Calculated properties

NiZnGaBi (P3m1), (11-20) surface, 8.1 Å film | RPBE | calculated bandgap: 0.00 eV
InAl2 (P-3m1), (10-10) surface, 13.3 Å film | PBE | calculated bandgap: 0.00 eV
scheelite-type PbMoO4 (001) surface, 12.3 Å thick layer | HSE06@PBE | calculated bandgap: 4.19 eV
ordered Hf0.5Zr0.5O2 (001) surface (P2_1/c, No. 14), 10.8 Å thick layer | PBEsol | calculated bandgap: 3.52 eV
TaNb2Ru9 (0001) surface (P-3m1, No. 164), 6.7 Å thick layer | PW91 | calculated bandgap: 0.00 eV
Sb2SeTe2 (R3m, No. 160), nanosheet, 2L | PBE+D3 | calculated bandgap: 0.36 eV [expt.: bulk Sb2SeTe2 (alloy, R-3m): band gap 0.38 eV (4.2 K, infrared transmission)]
orthorhombic SnSe (Pnma, No. 62), nanosheet, 4L | HSE06@PBE | calculated bandgap: 1.13 eV [expt.: SnSe (alpha phase monolayer, staggered black-phosphorus type, Pnma): band gap 2.12 eV (monolayer, film, 4.2 K, scanning tunneling spectroscopy)]
hexagonal VSi2 (0001) surface, 4.2 Å thick layer | PBEsol | calculated bandgap: 0.00 eV [expt.: bulk VSi2 (P6222): band gap 0 eV (a metal, no gap)]
ordered Bi2S2.5Te0.5 (C2/m, No. 12) | revTPSS | calculated bandgap: 0.68 eV
MgZn3Te4 (P-43m) | PBEsol | calculated bandgap: 1.16 eV [expt.: MgZn3Te4 (alloy, F-43m): band gap 2.4 eV (UV-vis-NIR transmittance)]
Li2Pd7Pt5Cd2 (I-42m) | PBEsol | calculated bandgap: 0.00 eV
PbAs2O6 (P-31m, No. 162) | r2SCAN | calculated bandgap: 2.55 eV
Fe2AlB2 (100) surface (Cmmm, No. 65), 4.3 Å thick layer | PBEsol | calculated bandgap: 0.00 eV [expt.: bulk Fe2AlB2 (Cmmm): band gap 0 eV (metallic, no gap)]
ordered Hf0.25Ti0.75 (Imm2, No. 44) | PBEsol | calculated bandgap: 0.00 eV
S (001) surface (Pm-3m, No. 221), 20.3 Å thick layer | PBEsol | calculated bandgap: 0.00 eV [expt.: bulk S (orthorhombic, Fddd): band gap 2.6 eV]
beta-Ge3N4 (0001) surface, 4.6 Å thick layer | HSE06@PBE | calculated bandgap: 1.45 eV
PbSnCl6 (C2) | HSE06@PBE | calculated bandgap: 3.35 eV
PtS2, sheet | HSE06 | calculated bandgap: 2.61 eV
Ge2SiN4 (P21/m), (010) surface, 6.1 Å film | PBE | calculated bandgap: 1.36 eV
ordered W0.5Mo0.5O2 (Cm, No. 8), nanosheet, 2L | PBEsol+U | calculated bandgap: 0.88 eV
Ga3AlP2As2 (11-20) surface (R3m, No. 160), 7.9 Å thick layer | r2SCAN | calculated bandgap: 1.39 eV
corundum-type In2O3 (R-3c), (0001) surface, 9.7 Å film | PBE | calculated bandgap: 1.48 eV [expt.: bulk In2O3 (rhombohedral (corundum-type), from the matched diffraction card and hexagonal indexing, R-3c): optical gap 3.08 eV (powder, UV-visible absorption)]
BiSbSeTe2 (P2/m, No. 10), nanosheet, thickness 1 layer | HSE06 | calculated bandgap: 1.11 eV
CaN2 (I4/mmm, No. 139) | r2SCAN+D4 | calculated bandgap: 0.00 eV